Simulation summary

crystal	space group	method	result	lab value
ThCr2Si2-type LaPd₂As₂	-	PBE+D3	formation energy per atom -0.93 eV/atom	-
cesium antimony bromide	P-3m1, #164	HSE06+D3	theoretical direct band gap 2.36 eV	optical gap = 2.3 eV (powder)